First-principles data

HSE06@PBE predicts that t-zirconia (at a pressure of 2 GPa) has a calculated minimum direct energy gap of 6.157 eV. As measured, ZrO2 (tetragonal, P42/nmc) has a smallest direct gap of 5.87 eV (film, nanostructure, 5 nm layers in Al2O3 nanolaminate, Al2O3 absorption subtracted, optical transmission and reflection).

PBE0 gives wurtzite gallium antimonide (P63mc) a calculated minimum direct energy gap of 0.978 eV. Measurements on GaSb (P63mc) find a band gap of 0.84 eV (nanostructure, monochromated valence EELS onset).

HSE06@PBE predicts that ordered Ga1.5Al0.5O3 (Cm) (-1.5% (001) biaxial strain, out-of-plane dimension fixed) has a calculated minimum direct energy gap of 4.777 eV. In the lab, Ga1.5Al0.5O3 (alloy, monoclinic beta, C2/m) shows a band gap of 5.15 eV (film, XPS energy loss onset).

HSE03 predicts that ScAl3O6 (R-3) (at the lattice parameters of GaAl3O6) has a calculated minimum direct energy gap of 7.442 eV.

HSEsol gives In5BN6 (P3m1) a calculated minimum direct energy gap of 0.767 eV.

GW (G0W0@PBE) predicts that 2H-gallium phosphide (+3% (11-20) biaxial strain) has a calculated minimum direct energy gap of 1.885 eV. Experimentally, GaP (wurtzite, P63mc) has a band gap of 2.13 eV (nanostructure, 4 K).

GW (G0W0@PBE) gives wurtzite aluminum phosphide (P63mc) (+1% strain applied along the [11-20] axis) a calculated minimum direct energy gap of 3.231 eV. Experiment gives unstrained AlP (F-43m) a smallest direct gap of 3.62 eV.

HSE06@PBE gives K2CdF2Br2 (P4/mmm) (at the lattice parameters of K2CdF2I2) a calculated minimum direct energy gap of 4.758 eV.

DFT-PBE gives AlB3N2P2 (R3m) (at 6 GPa) a calculated minimum direct energy gap of 1.164 eV.

DFT-PBE predicts that Na2SnWO6 (R-3) has a calculated minimum direct energy gap of 3.003 eV.

GW (G0W0@PBEsol) gives MoSeTe (P-6m2) a calculated minimum direct energy gap of 1.034 eV.

PBE+D3(BJ) gives α-tin monoxide (+0.5% (001) biaxial strain) (remark: doubtful: the gap is so narrow that the bands may be crossed or inverted) a calculated minimum direct energy gap of 1.870 eV. When unstrained SnO (P4/nmm) is measured, the smallest direct gap is 2.27 eV.